At the the learned potential PET-OMATPES, at its own relaxed structure and not DFT's level, V2P3 [No. 51] shows a volume V after geometry optimisation with a machine-learned force field of 14.45 Å3/atom, a formation energy ΔEf with structures relaxed and evaluated by a machine-learned interatomic potential of -0.492 eV atom⁻¹ and a MLIP energy above competing phases (MLIP-relaxed structures) of 238 meV per atom.

At the r²SCAN+U+rVV10 level, CaCu4O6 [No. 2] shows a calculated minimum vertical gap between the valence and conduction bands of 0.80 eV.

At the r²SCAN+rVV10 level, BiZn2Mn2AlTe4 [R3m] shows a ΔHf of -0.41 eV atom⁻¹.

At the hybrid DFT (HSE06) level, LiRuO3 [No. 161] shows a mean AM spin splitting at the HSE06 level of 0.085 eV.

At the DFT (r2SCAN) level, Mn3FeIr2(114) surface [No. 74] shows a surface formation energy of 2.29 J/m2.

At the r²SCAN+rVV10 level, RhZn3Sb3 [No. 12] shows a magnetization M of 0.00 μB per atom.

At the r²SCAN+rVV10 level, InAlSe2S [No. 9] shows a calculated minimum vertical gap between the valence and conduction bands of 1.74 eV.

According to r²SCAN+rVV10, LaSc2NbS6 [P21/m] has a ΔHf of -2.00 eV atom⁻¹.

According to r²SCAN+rVV10, RuPoBr6 [Cm] (no spin) has a V/N of 31.3 Å3/atom.

At the r²SCAN+U level, FeSbO4 [I41md] shows a largest site-resolved magnetic moment of 4.00 Bohr magnetons, a net magnetization of 0.00 T and an E(lowest non-FM order) − E(FM) of -102 meV per magnetic atom.

According to r²SCAN+rVV10, Sc2VTe5 [C2/m] has a calculated density of 5.65 g/cm³, a decomposition energy (negative if stable) of 102 meV per atom, an E_coh of 4.24 eV atom⁻¹ and a DOS(EF) of 0.36 per eV per atom.

At the r²SCAN+rVV10 level, Hg2Te [No. 4] shows a calculated density of 9.36 g/cm³, a decomposition energy (negative if stable) of 15 meV per atom, an E_coh of 1.42 eV atom⁻¹ and a DOS(EF) of 0.10 per eV per atom.

At the r²SCAN+U level, Cu3InO6 [No. 65] shows a calculated density of 6.40 g/cm³ and a decomposition energy (negative if stable) of 112 meV per atom.

According to DFT (r2SCAN), ScFe10Co5Be32 [No. 216] has a largest site-resolved magnetic moment of 2.70 Bohr magnetons, a net magnetization of 0.85 T, an abs(P(EF)) of 6 % and an E(lowest non-FM order) − E(FM) of 48 meV per magnetic atom.

At the DFT (r2SCAN) level, O1-nickel dioxide [No. 164] shows a shear elastic modulus of 43 GPa and a Young's modulus E of 106 GPa.

At the r²SCAN+rVV10 level, Zn3SnSe5 [P3m1] shows a V/N of 23.7 Å3/atom.

According to PBEsol+DMFT at 600 K, Z phase (CrNbN) (double counting: following, bands: pbesol, kelvin: 600) has a magnetic-ion PDOS normalized to the total DOS at the poorer DMFT gap edge (0 when the gap is absent or determined by a wide band) of 0.00 %.

At the r²SCAN+rVV10 level, BiCuInSe4 [No. 74] shows a calculated density of 6.64 g/cm³, a decomposition energy (negative if stable) of 81 meV per atom, an E_coh of 3.26 eV atom⁻¹ and a DOS(EF) of 0.65 per eV per atom.

According to r²SCAN+rVV10, chalcopyrite copper gallium diselenide [No. 122] has a V/N of 21.5 Å3/atom. Experiment gives CuGaSe2 (I-42d) a volume of 21.76 Å³/atom (293 K, diffraction).

At the r²SCAN+rVV10 level, Ag3RuS8 [No. 148] shows a V/N of 18.0 Å3/atom.

At the DFT (r2SCAN) level, Li2AgSiO4 [No. 121] shows a largest site-resolved magnetic moment of 0.35 Bohr magnetons, a net magnetization of 0.00 T and an E(lowest non-FM order) − E(FM) of -24 meV per magnetic atom.

According to DFT (r2SCAN), the (0001) surface of W2Re10C7 [P63/mmc] has a surface formation energy of 3.67 J/m2.

At the r²SCAN+U+rVV10 level, Bi2FeO5 [No. 129] shows a calculated density of 7.15 g/cm³, a decomposition energy (negative if stable) of 180 meV per atom and a DOS(EF) of 0.08 per eV per atom.

According to DFT (r2SCAN), Ir4GaAl2(110) surface [No. 139] has a surface formation energy of 1.96 J/m2.